{"formula": "Sc4AlN5", "sg": "C2/m", "case": "(100) surface, 9.0 Å film", "xc": "r2SCAN", "work function [eV]": 3.39}
{"formula": "Mg2Pt3O8", "sg": "R-3m, #166", "case": "(0001) slab, 14.5 Å thin film", "xc": "PBEsol", "electron affinity χ [eV]": 5.41}
{"formula": "RbAlO2", "sg": "Pna21, #33", "xc": "r2SCAN", "remark": "doubtful: it includes the strain energy of another functional's geometry", "enthalpy of formation [eV per atom]": -2.83}
{"formula": "K3P", "sg": "P63/mmc, #194", "case": "(0001) slab, 5.1 Å thin film", "xc": "r2SCAN", "electron affinity χ [eV]": 1.56}
{"formula": "Mg3Au", "sg": "P63/mmc", "xc": "EAM (force field)", "atomic volume [Å3/atom]": 22.7, "experiment": "volume = 19.72 Å³/atom (diffraction)"}
{"formula": "MgHg2S2Se", "sg": "P3m1, #156", "case": "(11-20) slab, 4.2 Å thin film", "xc": "HSE06", "electron affinity χ [eV]": 3.28}
{"formula": "Mn2SnMoO7", "sg": "Cm, #8", "xc": "rSCAN", "highest spin moment of any atom [Bohr magnetons]": 4.360}
{"formula": "Sn3SSe5", "sg": "P31m, #157", "xc": "PBE0@PBE", "computed band gap Eg [eV]": 2.14, "experiment": "Sn3SSe5 (alloy, P-3m1): optical gap = 1.41 eV (300 K, piezoreflectance)"}
{"formula": "Ta", "case": "(111) film, about 10 Å thick", "xc": "PBE", "near-Fermi-level density of states (DOS, window half-width ≈ 0.2 eV) [states/eV per atom]": 1.159}
{"formula": "LaSbO4", "sg": "Pbcn, #60", "case": "(010) slab, 6.5 Å thin film", "xc": "HSE06@PBE", "electron affinity χ [eV]": 2.24}
{"formula": "CoRu", "sg": "P4/mmm, #123", "case": "(110) slab, 7.2 Å thin film", "xc": "PBEsol", "near-Fermi-level density of states (DOS, window half-width ≈ 0.2 eV) [states/eV per atom]": 1.548, "electron spin polarization in an energy window around EF [%]": -3.68}
{"formula": "Hg4S2SeTe", "sg": "Cm, #8", "case": "(010) slab, 10.8 Å thin film", "xc": "Stillinger-Weber (force field)", "specific surface energy [J/m2]": 0.52}
{"formula": "delafossite CuInO2", "xc": "PBEsol", "atomic volume [Å3/atom]": 13.7, "experiment": "volume = 13.60 Å³/atom (diffraction)"}
{"formula": "In5As3Sb2", "sg": "I-4m2, #119", "case": "(100) slab, 6.7 Å thin film", "xc": "PBEsol", "electron affinity χ [eV]": 4.53}
{"formula": "CoFe", "sg": "Cmmm", "xc": "r2SCAN", "near-Fermi-level density of states (DOS, window half-width ≈ 0.2 eV) [states/eV per atom]": 0.484, "⟨vF⟩ [10⁵ m/s]": 5.631, "electron spin polarization in an energy window around EF [%]": -48.41, "highest spin moment of any atom [Bohr magnetons]": 2.888, "experiment": "Fe0.5Co0.5 (B2, Pm-3m): ordered moment = 3 μB (for Fe, ordered alloy, approximate value, polarised neutron diffraction)"}
{"formula": "WMo3S8", "sg": "Pmm2, #25", "case": "neutral V_S (site 4 of 4), pure-element reservoirs, 24-atom supercell", "xc": "PET-OMat-S+D3(BJ) (machine-learned potential)", "E_f [eV]": 3.46}
{"formula": "SiO2", "sg": "I41/amd, #141", "case": "(100) slab, 5.3 Å thin film", "xc": "PBEsol", "specific surface energy [J/m2]": 1.39, "experiment": "SiO2 (phase not stated): mean surface energy = 0.3 J/m²"}
{"formula": "PtNiSi2", "sg": "Pmn21, #31", "case": "neutral Si_Pt, pure-element reservoirs, 32-atom supercell", "xc": "PBE", "E_f [eV]": 3.02}
{"formula": "WC-type VN", "case": "(11-20) slab, 9.5 Å thin film", "xc": "PBEsol", "work function [eV]": 4.15, "experiment": "VN (Fm-3m): work function = 3.56 eV"}
{"formula": "GeSe2", "sg": "Pa-3, #205", "case": "(110) slab, 9.6 Å thin film", "xc": "PBEsol", "nearest-neighbor distance averaged over all atoms [Å]": 2.441, "slab thickness between the outermost nuclei [Å]": 8.612, "shortest nearest-neighbor distance [Å]": 2.351}
{"formula": "WMoS4", "sg": "C2/m, #12", "case": "freestanding sheet, 1 ML", "xc": "PBE+D3(BJ)", "cleaving energy [J/m2]": 0.54}
{"formula": "Sb2SSeTe", "sg": "R3m, #160", "case": "Si_Sb (3-fold site), 1 in every 14 substituted", "xc": "PET-OMat-S+D3(BJ) (machine-learned potential)", "energy of substitution [eV]": -0.01}
{"formula": "Sc2O3", "sg": "R-3, #148", "case": "(11-20) slab, 10.7 Å thin film", "xc": "PBE", "E_vac − E_VBM [eV]": 6.29}
{"formula": "Co2AsI", "sg": "P-6m2", "case": "(11-20) surface, 5.4 Å film", "xc": "r2SCAN", "remark": "doubtful: it includes the strain energy of another functional's geometry", "specific surface energy [J/m2]": 0.43}
{"formula": "Ge5SiN8", "sg": "I-4, #82", "case": "neutral V_N (next to 3 Ge), pure-element reservoirs, 28-atom supercell", "xc": "PET-OMat-S (machine-learned potential)", "E_f [eV]": 2.14}
{"formula": "HfZrWMo3", "sg": "R3m, #160", "case": "Fe_Mo, 1 in every 12 substituted", "xc": "r2SCAN", "near-Fermi-level density of states (DOS, window half-width ≈ 0.4 eV) [states/eV per atom]": 0.571, "electron spin polarization in an energy window around EF [%]": 10.37, "cell spin magnetic moment [Bohr magnetons]": 1.233}
{"formula": "In4P2AsSb", "sg": "Pm, #6", "xc": "r2SCAN", "enthalpy of formation [eV per atom]": -0.30}
{"formula": "Ti2TaAl3", "sg": "Pmmm, #47", "case": "(110) slab, 4.6 Å thin film", "xc": "RPBE", "near-Fermi-level density of states (DOS, window half-width ≈ 0.2 eV) [states/eV per atom]": 1.346}
{"formula": "Zr2Si", "sg": "I4/mcm, #140", "case": "Hf_Zr, 1 in every 16 substituted", "xc": "PBEsol", "cell length a [Å]": 6.555, "lattice parameter c [Å]": 5.259, "⟨dNN⟩ (dopant site, 15-fold coordination) [Å]": 3.179, "change in cell volume per atom [%]": -0.242}
{"formula": "PtNiSi", "sg": "I-4m2, #119", "xc": "PET-OMat-S (machine-learned potential)", "remark": "without LO-TO splitting", "highest Γ-point phonon frequency [cm^-1]": 356}
{"formula": "CdZn2SSe2", "sg": "Cm, #8", "case": "(010) slab, 8.1 Å thin film", "xc": "HSE06+D3(BJ)", "computed lowest direct bandgap [eV]": 2.789}
{"formula": "Sb2Te2S", "case": "freestanding sheet", "xc": "LDA", "E_vac − E_VBM [eV]": 5.13}